Calculations on HfNbN in #129 with PET-OMat-S (machine-learned potential) yield a V/N of 14.2 Å³ per atom.
Calculations on Ga4AlAs5 in #82 (biaxially strained by +1.5% in the (001) plane, cell otherwise fixed) with DFT-PBEsol yield a conduction-band effective mass of 0.03 m_e.
With EAM (force field), we obtain for PdCu2Al3 in P4/mmm (+1.6% biaxial strain in the (001) plane) (remark: doubtful: it relaxed to a cell whose proportions differ from the given one's by over 8%) a total energy per atom referenced to zero strain of 2.493 meV atom⁻¹ and a ⟨σ∥⟩ (tension positive) of 1.683 GPa.
Calculations on TiNi2Pd in #123 with SevenNet-0 (machine-learned potential) (remark: doubtful: it relaxed to a cell whose proportions differ from the given one's by over 8%) yield a heat of formation of -0.48 eV/atom.
Calculations on AlSiSb in #156 (biaxially strained by +3% in the (11-20) plane, cell otherwise fixed) with DFT-PBEsol yield a total energy per atom referenced to zero strain of 20.32 meV atom⁻¹ and a ⟨σ∥⟩ (tension positive) of 3.926 GPa.
With DFT-PBEsol, we obtain for SrLa2Se2F4 in #139 (lattice fixed to that of SrLa2S2F4) an elastic stiffness constant C33 of 153.6 GPa, an elastic stiffness constant C44 of 52.43 GPa, a νH of 0.301, a vL (polycrystal) of 5.315 km s⁻¹, a transverse sound velocity vt of the polycrystalline aggregate of 2.834 km s⁻¹ and a Debye temperature derived from elastic moduli of 362.6 K.
With DFT-HSE06, we obtain for Na2TlInBr4 in #74 a V/N of 32.4 Å³ per atom.
With rVV10, we obtain for α-Bi2SeO5 ((010) in-plane biaxial strain of +1.5%) a V/N of 16.7 Å³ per atom. In experiments on unstrained Bi2SeO5 (Aem2), the volume is 15.91 Å³/atom (293 K, diffraction).
With GW (G0W0@r2SCAN), we obtain for Tl4CdHgSi2Se8 in #111 a calculated band-gap energy of 1.66 eV.
With Stillinger-Weber (force field), we obtain for zinc telluride in #136 (shear strain of +3% between the [110] and [001] directions) a total energy per atom referenced to zero strain of 1.787 meV atom⁻¹ and a shear stress of 0.607 GPa.
With DFT-r2SCAN, we obtain for Al4As3N in Pm-3m a V/N of 15.9 Å³ per atom.
Calculations on VPt2SSe5 in #156 (antiferromagnetic order between adjacent (0001) planes) with DFT-HSE06 (remark: doubtful: the run may have ended in a false, metastable or unconverged electronic or spin state) yield a largest single-site spin moment (m_max) of 1.717 μB.
With DFT-PBEsol, we obtain for a two-dimensional (2D) nanosheet of Pb2SSe (biaxially strained in plane by +0.8%) a total energy per atom referenced to zero strain of 1.122 meV atom⁻¹ and an avg. in-plane σ2D (tension > 0) of 0.529 N/m.
With SevenNet-l3i5 (machine-learned potential), we obtain for NaSr2Ca2B3N6 in Fmmm a Voigt–Reuss–Hill shear modulus of 34.99 GPa, an E_VRH of 90.56 GPa, a νH of 0.294, a vL (polycrystal) of 6.107 km s⁻¹, a transverse sound velocity vt of the polycrystalline aggregate of 3.298 km s⁻¹ and a Debye temperature derived from elastic moduli of 448.8 K.
With DFT-HSE06, we obtain for Cr4Fe2AlGa in Pmmn a calculated band-gap energy of 0.00 eV.
With PET-OMat-S (machine-learned potential), we obtain for SrLaZn2Si2 in #51 a V/N of 23.3 Å³ per atom.
Calculations on GaBN2 in #115 with M05-2X yield a calculated minimum direct band gap of 7.828 eV.
Calculations on carbon dioxide-III (uniaxially strained by +2.4% along [100], zero transverse strain) with r2SCAN-L yield a conduction-band effective mass of 0.74 m_e.
Calculations on Ni9AuSn2 in #123 with MACE-MPA-0 (machine-learned potential) yield a heat of formation of -0.08 eV/atom.
Calculations on BaCaAl4Se4Te4 in #21 with SCAN yield a heat of formation of -1.17 eV/atom.
Calculations on C6H8Br2N2Ni in #13 with rVV10 (remark: doubtful) yield a harmonic mean of the directional hole effective masses of 2.655 m_e.
With vdW-DF, we obtain for Rb2ZrClBr5 in #107 a heat of formation of -2.09 eV/atom.
With N12, we obtain for TaW2Pb in Ama2 a DOS within ~0.2 eV of EF of 0.495 states/eV per atom.
With DFT-r2SCAN, we obtain for CdZn3Se4 in I-42m an elastic stiffness constant C33 of 82.07 GPa, an elastic stiffness constant C44 of 35.58 GPa, a νH of 0.318, a vL (polycrystal) of 4.220 km s⁻¹, a transverse sound velocity vt of the polycrystalline aggregate of 2.180 km s⁻¹ and a Debye temperature derived from elastic moduli of 251.9 K.
Calculations on Sn3Se2Te in #164 with rev-vdW-DF2 (remark: without LO-TO splitting) yield a top zone-centre optical mode of 148 cm^-1.
With DFT-r2SCAN, we obtain for Ti8CdCu3 in #12 a shortest Ti–X distance (X in the first shell) of 2.696 Å and a maximum distance from Ti to its first-shell neighbors of 3.038 Å.
Calculations on ZrCoNi in Cmcm with DFT-PBEsol yield a Debye temperature derived from elastic moduli of 364.7 K.
Calculations on C6H4BClF3NO2 in #15 with r2SCAN+D3(BJ) (remark: doubtful) yield a conduction-band effective mass of 6.01 m_e.
Calculations on MgCu2SiS4 in I-42m with DFT-PBEsol yield a heat of formation of -0.75 eV/atom.
With DFT-PBEsol, we obtain for In4AlP3As2 in I-4m2 (on the lattice of In4AlP3Sb2) an elastic stiffness constant C44 of 38.09 GPa, a νH of 0.203, a vL (polycrystal) of 4.324 km s⁻¹, a transverse sound velocity vt of the polycrystalline aggregate of 2.641 km s⁻¹ and a Debye temperature derived from elastic moduli of 286.5 K.
With DFT-HSE06, we obtain for Sc4Ta3NbO16 in #5 a calculated minimum direct band gap of 5.015 eV.
With PBEsol+DMFT, we obtain for CoPt6In in P4/mmm (+1% biaxial strain in the (001) plane, other dimensions held) (remark: not the ground state) a calculated band-gap energy of 0.00 eV.